First-principles data

rhombohedral BaHfSb2 (R-3m) was studied in DFT-r2SCAN, where its cell volume per atom equals 32.3 Å³ per atom.
Within BLYP, tetragonal V2WRh (P4/mmm) is found to have a cell volume per atom of 14.9 Å³ per atom.
Within AM05, B8 BaO (-2% equibiaxial strain in (10-10)) is found to have a cell volume per atom of 19.8 Å³ per atom.
Within DFT-r2SCAN, ZrNiSi (Pnma) is found to have a cell volume per atom of 14.9 Å³ per atom.
Within DFT-HSE06, rhombohedral Mg2Cd3S3Te2 (R3m) (uniaxially strained by +0.8% along [11-20]) is found to have a cell volume per atom of 28.3 Å³ per atom.
Within DFT-HSE06, orthorhombic NbP2 (Immm) is found to have a cell volume per atom of 15.9 Å³ per atom.
Within DFT-PBEsol, monoclinic Hf2MoC3 (C2/m) is found to have a cell volume per atom of 11.4 Å³ per atom.
Within DFT-r2SCAN, tetragonal HfCuGeSi (P4/nmm) is found to have a cell volume per atom of 15.6 Å³ per atom.
Within HSEsol, tetragonal LiAgAl2Te4 (I-4) is found to have a cell volume per atom of 29.4 Å³ per atom.
monoclinic CdZnHg2SeTe3 (Cm) was studied in PET-OMAD-S (machine-learned potential), where its cell volume per atom equals 31.2 Å³ per atom.
D022 TaPt3 was studied in DFT-PBEsol, where its cell volume per atom equals 15.4 Å³ per atom. Experimentally, TaPt3 (Pmmn) has a volume of 15.39 Å³/atom (diffraction).
trigonal In4Al2PAs5 (P3m1) was studied in DFT-HSE06, where its cell volume per atom equals 26.1 Å³ per atom.
Within PET-MAD-S 1.6+D3(BJ) (machine-learned potential), NbSe2H (R3m) is found to have a cell volume per atom of 16.6 Å³ per atom.
Within DFT-r2SCAN, InAl3Sb4 (Cm) is found to have a cell volume per atom of 30.8 Å³ per atom.
trigonal TaMo4CN4 (P3m1) was studied in DFT-r2SCAN, where its cell volume per atom equals 10.3 Å³ per atom.
Within EAM (force field), rhombohedral Cu (R-3m) is found to have a cell volume per atom of 11.8 Å³ per atom. Experimentally, Cu (Fm-3m) has a volume of 11.60 Å³/atom (diffraction).
Within optB88-vdW, tetragonal LaRhSiN (P4/nmm) is found to have a cell volume per atom of 16.6 Å³ per atom.
Within DFT-r2SCAN, tetragonal Zn5Al2S8 (I-4m2) is found to have a cell volume per atom of 20.1 Å³ per atom.
Within DFT-HSE06, monoclinic InAlS2 (C2/c) is found to have a cell volume per atom of 25.7 Å³ per atom.
Within DFT-r2SCAN, tetragonal Li2HfZnIn2 (I4mm) is found to have a cell volume per atom of 18.0 Å³ per atom.
HfPtNiZn (F-43m) was studied in DFT-r2SCAN, where its cell volume per atom equals 15.1 Å³ per atom.
cubic Ni3Sb (Pm-3m) was studied in DFT (LDA), where its cell volume per atom equals 12.1 Å³ per atom. As measured, Ni3Sb (Pmmn) has a volume of 13.02 Å³/atom (diffraction).
CaCo2SiGa (I4mm) was studied in BEEF-vdW, where its cell volume per atom equals 16.1 Å³ per atom.
Within DFT (LDA), hexagonal RhSn (P6_3/mmc) is found to have a cell volume per atom of 18.4 Å³ per atom. Measurements on RhSn (P213) find a volume of 16.90 Å³/atom (diffraction).
Within SevenNet-l3i5+D3(BJ) (machine-learned potential), cubic BaTiO3 is found to have a cell volume per atom of 12.9 Å³ per atom. Measurements on it find a volume of 12.86 Å³/atom (diffraction).
cubic CaHg3F8 (Pm-3m) was studied in DFT (LDA), where its cell volume per atom equals 13.4 Å³ per atom.
Within DFT-r2SCAN, Na2ThAs2 (P-3m1) (+2.4% biaxial strain in the (11-20) plane) is found to have a cell volume per atom of 27.3 Å³ per atom.
hexagonal Ca4N2ClI (P-6m2) was studied in PET-OMat-S (machine-learned potential), where its cell volume per atom equals 21.3 Å³ per atom.
rhombohedral Pd3CuAu2In6 (R-3) was studied in DFT-PBEsol, where its cell volume per atom equals 20.3 Å³ per atom.
tetragonal Y2Ga (I4/mcm) was studied in DFT-r2SCAN, where its cell volume per atom equals 27.2 Å³ per atom.
Within DFT (LDA), cubic Na2WO4 (Fd-3m) is found to have a cell volume per atom of 12.8 Å³ per atom. As measured, it has a volume of 13.59 Å³/atom (298 K, diffraction).
monoclinic W2Se2STe (Cm) was studied in r²SCAN+rVV10, where its cell volume per atom equals 21.4 Å³ per atom.